r²SCAN+rVV10 gives BiLuTe3 (space group R3m, rhombohedral) a lattice contribution to the thermal conductivity along a at 300 K (Boltzmann transport, r2SCAN functional) of 2.86 W/(m K), a κL along b at 300 K (r2SCAN, phonon BTE) of 2.86 W/(m K), a lattice thermal conductivity along the c axis at 300 K (BTE, r2SCAN) of 0.90 W/(m K), a cutoff MFP giving half of the total lattice thermal conductivity at 300 K by the BTE with the r2SCAN meta-GGA of 43.6 nm, a r2SCAN-BTE orientationally averaged lattice thermal conductivity at 300 K in the isotopically pure limit of 2.22 W/(m K) and a 4-phonon to total scattering rate ratio for heat-carrying modes (phonon BTE, r2SCAN, 300 K) of 6.7 %. r2SCAN gives WMgCa2O6 (space group P2_1/c, monoclinic) a lattice contribution to the thermal conductivity along a at 300 K (Boltzmann transport, r2SCAN functional) of 5.09 W/(m K), a κL along b at 300 K (r2SCAN, phonon BTE) of 4.67 W/(m K), a lattice thermal conductivity along the c axis at 300 K (BTE, r2SCAN) of 5.26 W/(m K), a cutoff MFP giving half of the total lattice thermal conductivity at 300 K by the BTE with the r2SCAN meta-GGA of 36.5 nm, a r2SCAN-BTE orientationally averaged lattice thermal conductivity at 300 K in the isotopically pure limit of 5.12 W/(m K) and a 4-phonon to total scattering rate ratio for heat-carrying modes (phonon BTE, r2SCAN, 300 K) of 6.7 %. r2SCAN predicts that GaEr2Te (space group Cmcm, orthorhombic) (remark: without scattering by electrons; metallic, and in good metals electrons carry most of the heat; the lattice part leaves out scattering by electrons, so may be too high) has a lattice contribution to the thermal conductivity along a at 300 K (Boltzmann transport, r2SCAN functional) of 6.94 W/(m K), a κL along b at 300 K (r2SCAN, phonon BTE) of 2.90 W/(m K), a lattice thermal conductivity along the c axis at 300 K (BTE, r2SCAN) of 6.89 W/(m K), a r2SCAN-BTE orientationally averaged lattice thermal conductivity at 300 K in the isotopically pure limit of 5.65 W/(m K) and a largest principal value of the r2SCAN BTE lattice thermal conductivity tensor at 300 K of 6.94 W/(m K). r2SCAN gives Zn2As2O7 (space group C2/c) a lattice contribution to the thermal conductivity along a at 300 K (Boltzmann transport, r2SCAN functional) of 1.85 W/(m K), a κL along b at 300 K (r2SCAN, phonon BTE) of 2.32 W/(m K), a lattice thermal conductivity along the c axis at 300 K (BTE, r2SCAN) of 2.88 W/(m K), a cutoff MFP giving half of the total lattice thermal conductivity at 300 K by the BTE with the r2SCAN meta-GGA of 19.7 nm, a r2SCAN-BTE orientationally averaged lattice thermal conductivity at 300 K in the isotopically pure limit of 2.41 W/(m K) and a 4-phonon to total scattering rate ratio for heat-carrying modes (phonon BTE, r2SCAN, 300 K) of 27.8 %. r2SCAN gives huntite-type CeSc3B4O12 (remark: without scattering by spins) a lattice contribution to the thermal conductivity along a at 300 K (Boltzmann transport, r2SCAN functional) of 2.35 W/(m K), a κL along b at 300 K (r2SCAN, phonon BTE) of 2.35 W/(m K), a lattice thermal conductivity along the c axis at 300 K (BTE, r2SCAN) of 2.46 W/(m K), a r2SCAN-BTE orientationally averaged lattice thermal conductivity at 300 K in the isotopically pure limit of 2.42 W/(m K) and a largest principal value of the r2SCAN BTE lattice thermal conductivity tensor at 300 K of 2.46 W/(m K). r²SCAN+rVV10 predicts that ordered Hg0.5Zn0.5S (space group P-4m2, tetragonal) has a lattice contribution to the thermal conductivity along a at 300 K (Boltzmann transport, r2SCAN functional) of 2.76 W/(m K), a κL along b at 300 K (r2SCAN, phonon BTE) of 2.76 W/(m K), a lattice thermal conductivity along the c axis at 300 K (BTE, r2SCAN) of 1.14 W/(m K), a cutoff MFP giving half of the total lattice thermal conductivity at 300 K by the BTE with the r2SCAN meta-GGA of 9.7 nm, a r2SCAN-BTE orientationally averaged lattice thermal conductivity at 300 K in the isotopically pure limit of 2.26 W/(m K) and a 4-phonon to total scattering rate ratio for heat-carrying modes (phonon BTE, r2SCAN, 300 K) of 33.0 %. r²SCAN+rVV10 predicts that Ge3TeSe2 (space group P3m1, trigonal) has a lattice contribution to the thermal conductivity along a at 300 K (Boltzmann transport, r2SCAN functional) of 2.55 W/(m K), a κL along b at 300 K (r2SCAN, phonon BTE) of 2.55 W/(m K), a lattice thermal conductivity along the c axis at 300 K (BTE, r2SCAN) of 1.23 W/(m K), a cutoff MFP giving half of the total lattice thermal conductivity at 300 K by the BTE with the r2SCAN meta-GGA of 7.8 nm, a r2SCAN-BTE orientationally averaged lattice thermal conductivity at 300 K in the isotopically pure limit of 2.14 W/(m K) and a 4-phonon to total scattering rate ratio for heat-carrying modes (phonon BTE, r2SCAN, 300 K) of 10.4 %. r²SCAN+rVV10 predicts that ZnGaAsS (space group R3m) has a lattice contribution to the thermal conductivity along a at 300 K (Boltzmann transport, r2SCAN functional) of 22.78 W/(m K), a κL along b at 300 K (r2SCAN, phonon BTE) of 22.78 W/(m K), a lattice thermal conductivity along the c axis at 300 K (BTE, r2SCAN) of 21.67 W/(m K), a cutoff MFP giving half of the total lattice thermal conductivity at 300 K by the BTE with the r2SCAN meta-GGA of 211.0 nm, a r2SCAN-BTE orientationally averaged lattice thermal conductivity at 300 K in the isotopically pure limit of 23.06 W/(m K) and a 4-phonon to total scattering rate ratio for heat-carrying modes (phonon BTE, r2SCAN, 300 K) of 10.0 %. r2SCAN predicts that Ca3Ga2N4 (space group C2/c) has a lattice contribution to the thermal conductivity along a at 300 K (Boltzmann transport, r2SCAN functional) of 4.48 W/(m K), a κL along b at 300 K (r2SCAN, phonon BTE) of 4.42 W/(m K), a lattice thermal conductivity along the c axis at 300 K (BTE, r2SCAN) of 5.24 W/(m K), a cutoff MFP giving half of the total lattice thermal conductivity at 300 K by the BTE with the r2SCAN meta-GGA of 39.6 nm, a r2SCAN-BTE orientationally averaged lattice thermal conductivity at 300 K in the isotopically pure limit of 4.75 W/(m K) and a 4-phonon to total scattering rate ratio for heat-carrying modes (phonon BTE, r2SCAN, 300 K) of 10.1 %. r²SCAN+rVV10 predicts that ordered MgTe0.25S0.75 (space group R3m, rhombohedral) has a lattice contribution to the thermal conductivity along a at 300 K (Boltzmann transport, r2SCAN functional) of 14.97 W/(m K), a κL along b at 300 K (r2SCAN, phonon BTE) of 14.97 W/(m K), a lattice thermal conductivity along the c axis at 300 K (BTE, r2SCAN) of 5.23 W/(m K), a cutoff MFP giving half of the total lattice thermal conductivity at 300 K by the BTE with the r2SCAN meta-GGA of 38.4 nm, a r2SCAN-BTE orientationally averaged lattice thermal conductivity at 300 K in the isotopically pure limit of 12.29 W/(m K) and a 4-phonon to total scattering rate ratio for heat-carrying modes (phonon BTE, r2SCAN, 300 K) of 11.1 %. r2SCAN predicts that ordered InSb0.125As0.875 (space group F-43m, cubic) (remark: without scattering by electrons) has a lattice contribution to the thermal conductivity along a at 300 K (Boltzmann transport, r2SCAN functional) of 16.32 W/(m K), a κL along b at 300 K (r2SCAN, phonon BTE) of 16.32 W/(m K), a lattice thermal conductivity along the c axis at 300 K (BTE, r2SCAN) of 16.32 W/(m K), a r2SCAN-BTE orientationally averaged lattice thermal conductivity at 300 K in the isotopically pure limit of 16.35 W/(m K) and a largest principal value of the r2SCAN BTE lattice thermal conductivity tensor at 300 K of 16.32 W/(m K). r²SCAN+rVV10 predicts that Ge2TeSe2 (space group Cc, monoclinic) has a lattice contribution to the thermal conductivity along a at 300 K (Boltzmann transport, r2SCAN functional) of 0.44 W/(m K), a κL along b at 300 K (r2SCAN, phonon BTE) of 0.43 W/(m K), a lattice thermal conductivity along the c axis at 300 K (BTE, r2SCAN) of 0.42 W/(m K), a cutoff MFP giving half of the total lattice thermal conductivity at 300 K by the BTE with the r2SCAN meta-GGA of 8.8 nm, a r2SCAN-BTE orientationally averaged lattice thermal conductivity at 300 K in the isotopically pure limit of 0.43 W/(m K) and a 4-phonon to total scattering rate ratio for heat-carrying modes (phonon BTE, r2SCAN, 300 K) of 19.5 %. As measured, InSe (γ, R3m) has a thermal conductivity of 8.5 W/(m K) (in the basal plane) and a thermal conductivity of 0.76 W/(m K) (along c). r²SCAN+rVV10 gives β-InSe (space group P63/mmc) a lattice contribution to the thermal conductivity along a at 300 K (Boltzmann transport, r2SCAN functional) of 11.90 W/(m K), a κL along b at 300 K (r2SCAN, phonon BTE) of 11.90 W/(m K), a lattice thermal conductivity along the c axis at 300 K (BTE, r2SCAN) of 1.66 W/(m K), a cutoff MFP giving half of the total lattice thermal conductivity at 300 K by the BTE with the r2SCAN meta-GGA of 100.9 nm, a r2SCAN-BTE orientationally averaged lattice thermal conductivity at 300 K in the isotopically pure limit of 8.66 W/(m K) and a 4-phonon to total scattering rate ratio for heat-carrying modes (phonon BTE, r2SCAN, 300 K) of 17.0 %. r²SCAN+rVV10 gives ordered CdTe0.5Se0.25S0.25 (space group I-42m, tetragonal) a lattice contribution to the thermal conductivity along a at 300 K (Boltzmann transport, r2SCAN functional) of 3.49 W/(m K), a κL along b at 300 K (r2SCAN, phonon BTE) of 3.49 W/(m K), a lattice thermal conductivity along the c axis at 300 K (BTE, r2SCAN) of 2.93 W/(m K), a cutoff MFP giving half of the total lattice thermal conductivity at 300 K by the BTE with the r2SCAN meta-GGA of 94.1 nm, a r2SCAN-BTE orientationally averaged lattice thermal conductivity at 300 K in the isotopically pure limit of 3.33 W/(m K) and a 4-phonon to total scattering rate ratio for heat-carrying modes (phonon BTE, r2SCAN, 300 K) of 28.7 %. r2SCAN predicts that HfMg2O4 (space group C2/m, monoclinic) has a lattice contribution to the thermal conductivity along a at 300 K (Boltzmann transport, r2SCAN functional) of 9.52 W/(m K), a κL along b at 300 K (r2SCAN, phonon BTE) of 17.30 W/(m K), a lattice thermal conductivity along the c axis at 300 K (BTE, r2SCAN) of 12.38 W/(m K), a cutoff MFP giving half of the total lattice thermal conductivity at 300 K by the BTE with the r2SCAN meta-GGA of 107.6 nm, a r2SCAN-BTE orientationally averaged lattice thermal conductivity at 300 K in the isotopically pure limit of 13.56 W/(m K) and a 4-phonon to total scattering rate ratio for heat-carrying modes (phonon BTE, r2SCAN, 300 K) of 9.3 %. Experimentally, ZrSrO3 (Pnma) has a thermal conductivity of 0.0226 W/(cm K) (ceramic, 298.2 K, 88% dense). r2SCAN predicts that orthorhombic perovskite ZrSrO3 (space group Pnma, orthorhombic) has a lattice contribution to the thermal conductivity along a at 300 K (Boltzmann transport, r2SCAN functional) of 3.72 W/(m K), a κL along b at 300 K (r2SCAN, phonon BTE) of 3.90 W/(m K), a lattice thermal conductivity along the c axis at 300 K (BTE, r2SCAN) of 3.67 W/(m K), a cutoff MFP giving half of the total lattice thermal conductivity at 300 K by the BTE with the r2SCAN meta-GGA of 18.4 nm, a r2SCAN-BTE orientationally averaged lattice thermal conductivity at 300 K in the isotopically pure limit of 3.79 W/(m K) and a 4-phonon to total scattering rate ratio for heat-carrying modes (phonon BTE, r2SCAN, 300 K) of 11.0 %. r2SCAN gives InZn3CuS5 (space group P1, triclinic) a lattice contribution to the thermal conductivity along a at 300 K (Boltzmann transport, r2SCAN functional) of 12.89 W/(m K), a κL along b at 300 K (r2SCAN, phonon BTE) of 11.68 W/(m K), a lattice thermal conductivity along the c axis at 300 K (BTE, r2SCAN) of 11.19 W/(m K), a cutoff MFP giving half of the total lattice thermal conductivity at 300 K by the BTE with the r2SCAN meta-GGA of 262.4 nm, a r2SCAN-BTE orientationally averaged lattice thermal conductivity at 300 K in the isotopically pure limit of 12.07 W/(m K) and a 4-phonon to total scattering rate ratio for heat-carrying modes (phonon BTE, r2SCAN, 300 K) of 15.9 %. Experimentally, Bi2SeS2 (Pnma) has a thermal conductivity of 0.87 W/(m K) (polycrystal, 99% dense, 295 K, less the electrons' part, laser flash) and a thermal conductivity of 0.72 W/(m K) (polycrystal, 98% dense, 295 K, less the electrons' part, laser flash). r²SCAN+rVV10 gives Bi2SeS2 (space group R-3m, rhombohedral) a lattice contribution to the thermal conductivity along a at 300 K (Boltzmann transport, r2SCAN functional) of 2.94 W/(m K), a κL along b at 300 K (r2SCAN, phonon BTE) of 2.94 W/(m K), a lattice thermal conductivity along the c axis at 300 K (BTE, r2SCAN) of 0.86 W/(m K), a cutoff MFP giving half of the total lattice thermal conductivity at 300 K by the BTE with the r2SCAN meta-GGA of 26.8 nm, a r2SCAN-BTE orientationally averaged lattice thermal conductivity at 300 K in the isotopically pure limit of 2.26 W/(m K) and a 4-phonon to total scattering rate ratio for heat-carrying modes (phonon BTE, r2SCAN, 300 K) of 9.0 %. r2SCAN predicts that Ga10CdO16 (space group R3m, rhombohedral) has a lattice contribution to the thermal conductivity along a at 300 K (Boltzmann transport, r2SCAN functional) of 6.23 W/(m K), a κL along b at 300 K (r2SCAN, phonon BTE) of 6.23 W/(m K), a lattice thermal conductivity along the c axis at 300 K (BTE, r2SCAN) of 8.32 W/(m K), a cutoff MFP giving half of the total lattice thermal conductivity at 300 K by the BTE with the r2SCAN meta-GGA of 67.2 nm, a r2SCAN-BTE orientationally averaged lattice thermal conductivity at 300 K in the isotopically pure limit of 6.98 W/(m K) and a 4-phonon to total scattering rate ratio for heat-carrying modes (phonon BTE, r2SCAN, 300 K) of 5.7 %. r2SCAN gives AlCaBaF7 (space group P2/c, monoclinic) a lattice contribution to the thermal conductivity along a at 300 K (Boltzmann transport, r2SCAN functional) of 1.62 W/(m K), a κL along b at 300 K (r2SCAN, phonon BTE) of 1.51 W/(m K), a lattice thermal conductivity along the c axis at 300 K (BTE, r2SCAN) of 1.40 W/(m K), a cutoff MFP giving half of the total lattice thermal conductivity at 300 K by the BTE with the r2SCAN meta-GGA of 13.5 nm, a r2SCAN-BTE orientationally averaged lattice thermal conductivity at 300 K in the isotopically pure limit of 1.50 W/(m K) and a 4-phonon to total scattering rate ratio for heat-carrying modes (phonon BTE, r2SCAN, 300 K) of 11.0 %. r2SCAN predicts that Nd2Pt2O7 (space group Fd-3m) has a lattice contribution to the thermal conductivity along a at 300 K (Boltzmann transport, r2SCAN functional) of 14.77 W/(m K), a κL along b at 300 K (r2SCAN, phonon BTE) of 14.77 W/(m K), a lattice thermal conductivity along the c axis at 300 K (BTE, r2SCAN) of 14.77 W/(m K), a cutoff MFP giving half of the total lattice thermal conductivity at 300 K by the BTE with the r2SCAN meta-GGA of 165.2 nm, a r2SCAN-BTE orientationally averaged lattice thermal conductivity at 300 K in the isotopically pure limit of 14.95 W/(m K) and a 4-phonon to total scattering rate ratio for heat-carrying modes (phonon BTE, r2SCAN, 300 K) of 5.0 %. r2SCAN predicts that ZrCa2O4 (space group Pbam, orthorhombic) has a lattice contribution to the thermal conductivity along a at 300 K (Boltzmann transport, r2SCAN functional) of 6.79 W/(m K), a κL along b at 300 K (r2SCAN, phonon BTE) of 6.38 W/(m K), a lattice thermal conductivity along the c axis at 300 K (BTE, r2SCAN) of 13.33 W/(m K), a cutoff MFP giving half of the total lattice thermal conductivity at 300 K by the BTE with the r2SCAN meta-GGA of 25.4 nm, a r2SCAN-BTE orientationally averaged lattice thermal conductivity at 300 K in the isotopically pure limit of 8.94 W/(m K) and a 4-phonon to total scattering rate ratio for heat-carrying modes (phonon BTE, r2SCAN, 300 K) of 6.2 %. r2SCAN predicts that Sn2Er2O7 pyrochlore has a lattice contribution to the thermal conductivity along a at 300 K (Boltzmann transport, r2SCAN functional) of 3.13 W/(m K), a κL along b at 300 K (r2SCAN, phonon BTE) of 3.13 W/(m K), a lattice thermal conductivity along the c axis at 300 K (BTE, r2SCAN) of 3.13 W/(m K), a cutoff MFP giving half of the total lattice thermal conductivity at 300 K by the BTE with the r2SCAN meta-GGA of 47.0 nm, a r2SCAN-BTE orientationally averaged lattice thermal conductivity at 300 K in the isotopically pure limit of 3.15 W/(m K) and a 4-phonon to total scattering rate ratio for heat-carrying modes (phonon BTE, r2SCAN, 300 K) of 14.0 %. r²SCAN+rVV10 gives ordered Mg0.25Cd0.25Zn0.5Se (space group I-42m, tetragonal) a lattice contribution to the thermal conductivity along a at 300 K (Boltzmann transport, r2SCAN functional) of 7.31 W/(m K), a κL along b at 300 K (r2SCAN, phonon BTE) of 7.31 W/(m K), a lattice thermal conductivity along the c axis at 300 K (BTE, r2SCAN) of 6.58 W/(m K), a cutoff MFP giving half of the total lattice thermal conductivity at 300 K by the BTE with the r2SCAN meta-GGA of 120.5 nm, a r2SCAN-BTE orientationally averaged lattice thermal conductivity at 300 K in the isotopically pure limit of 7.30 W/(m K) and a 4-phonon to total scattering rate ratio τ_4ph⁻¹/τ_tot⁻¹ for heat-carrying modes at 300 K (r2SCAN with dispersion correction) of 16.4 %. r2SCAN predicts that LuPaO4 (space group P4/mmm) has a lattice contribution to the thermal conductivity along a at 300 K (Boltzmann transport, r2SCAN functional) of 10.92 W/(m K), a κL along b at 300 K (r2SCAN, phonon BTE) of 10.92 W/(m K), a lattice thermal conductivity along the c axis at 300 K (BTE, r2SCAN) of 9.30 W/(m K), a cutoff MFP giving half of the total lattice thermal conductivity at 300 K by the BTE with the r2SCAN meta-GGA of 8.6 nm, a r2SCAN-BTE orientationally averaged lattice thermal conductivity at 300 K in the isotopically pure limit of 10.39 W/(m K) and a 4-phonon to total scattering rate ratio for heat-carrying modes (phonon BTE, r2SCAN, 300 K) of 4.0 %. r²SCAN+rVV10 gives OsSbSe (space group P2_1/c, monoclinic) a lattice contribution to the thermal conductivity along a at 300 K (Boltzmann transport, r2SCAN functional) of 23.52 W/(m K), a κL along b at 300 K (r2SCAN, phonon BTE) of 21.15 W/(m K), a lattice thermal conductivity along the c axis at 300 K (BTE, r2SCAN) of 23.20 W/(m K), a cutoff MFP giving half of the total lattice thermal conductivity at 300 K by the BTE with the r2SCAN meta-GGA of 91.9 nm, a r2SCAN-BTE orientationally averaged lattice thermal conductivity at 300 K in the isotopically pure limit of 23.91 W/(m K) and a 4-phonon to total scattering rate ratio for heat-carrying modes (phonon BTE, r2SCAN, 300 K) of 2.2 %. r2SCAN gives La(CN2)F (space group Cmcm) a lattice contribution to the thermal conductivity along a at 300 K (Boltzmann transport, r2SCAN functional) of 3.01 W/(m K), a κL along b at 300 K (r2SCAN, phonon BTE) of 2.73 W/(m K), a lattice thermal conductivity along the c axis at 300 K (BTE, r2SCAN) of 3.21 W/(m K), a cutoff MFP giving half of the total lattice thermal conductivity at 300 K by the BTE with the r2SCAN meta-GGA of 13.0 nm, a r2SCAN-BTE orientationally averaged lattice thermal conductivity at 300 K in the isotopically pure limit of 2.99 W/(m K) and a 4-phonon to total scattering rate ratio for heat-carrying modes (phonon BTE, r2SCAN, 300 K) of 10.9 %. r²SCAN+rVV10 gives GaZn2AgTe4 (space group Cm, monoclinic) a lattice contribution to the thermal conductivity along a at 300 K (Boltzmann transport, r2SCAN functional) of 2.07 W/(m K), a κL along b at 300 K (r2SCAN, phonon BTE) of 3.02 W/(m K), a lattice thermal conductivity along the c axis at 300 K (BTE, r2SCAN) of 1.98 W/(m K), a cutoff MFP giving half of the total lattice thermal conductivity at 300 K by the BTE with the r2SCAN meta-GGA of 19.6 nm, a r2SCAN-BTE orientationally averaged lattice thermal conductivity at 300 K in the isotopically pure limit of 2.37 W/(m K) and a 4-phonon to total scattering rate ratio for heat-carrying modes (phonon BTE, r2SCAN, 300 K) of 22.0 %. r2SCAN gives HfSbTe (space group Immm, orthorhombic) (remark: without scattering by electrons; metallic, and in good metals electrons carry most of the heat; the lattice part leaves out scattering by electrons, so may be too high) a lattice contribution to the thermal conductivity along a at 300 K (Boltzmann transport, r2SCAN functional) of 12.82 W/(m K), a κL along b at 300 K (r2SCAN, phonon BTE) of 8.84 W/(m K), a lattice thermal conductivity along the c axis at 300 K (BTE, r2SCAN) of 8.24 W/(m K), a r2SCAN-BTE orientationally averaged lattice thermal conductivity at 300 K in the isotopically pure limit of 10.36 W/(m K) and a largest principal value of the r2SCAN BTE lattice thermal conductivity tensor at 300 K of 12.82 W/(m K). r2SCAN predicts that Sc2YN3 (space group P-3m1, trigonal) has a lattice contribution to the thermal conductivity along a at 300 K (Boltzmann transport, r2SCAN functional) of 16.41 W/(m K), a κL along b at 300 K (r2SCAN, phonon BTE) of 16.41 W/(m K), a lattice thermal conductivity along the c axis at 300 K (BTE, r2SCAN) of 14.85 W/(m K), a cutoff MFP giving half of the total lattice thermal conductivity at 300 K by the BTE with the r2SCAN meta-GGA of 39.7 nm, a r2SCAN-BTE orientationally averaged lattice thermal conductivity at 300 K in the isotopically pure limit of 15.89 W/(m K) and a 4-phonon to total scattering rate ratio for heat-carrying modes (phonon BTE, r2SCAN, 300 K) of 5.5 %. r2SCAN gives InSc2O (space group Cmcm, orthorhombic) (remark: without scattering by electrons; metallic, and in good metals electrons carry most of the heat; the lattice part leaves out scattering by electrons, so may be too high) a lattice contribution to the thermal conductivity along a at 300 K (Boltzmann transport, r2SCAN functional) of 12.68 W/(m K), a κL along b at 300 K (r2SCAN, phonon BTE) of 4.74 W/(m K), a lattice thermal conductivity along the c axis at 300 K (BTE, r2SCAN) of 13.80 W/(m K), a r2SCAN-BTE orientationally averaged lattice thermal conductivity at 300 K in the isotopically pure limit of 10.42 W/(m K) and a largest principal value of the r2SCAN BTE lattice thermal conductivity tensor at 300 K of 13.80 W/(m K). r2SCAN predicts that AgMgInSe3 (space group Cm) has a lattice contribution to the thermal conductivity along a at 300 K (Boltzmann transport, r2SCAN functional) of 1.32 W/(m K), a κL along b at 300 K (r2SCAN, phonon BTE) of 1.79 W/(m K), a lattice thermal conductivity along the c axis at 300 K (BTE, r2SCAN) of 1.25 W/(m K), a cutoff MFP giving half of the total lattice thermal conductivity at 300 K by the BTE with the r2SCAN meta-GGA of 39.7 nm, a r2SCAN-BTE orientationally averaged lattice thermal conductivity at 300 K in the isotopically pure limit of 1.47 W/(m K) and a 4-phonon to total scattering rate ratio for heat-carrying modes (phonon BTE, r2SCAN, 300 K) of 34.3 %.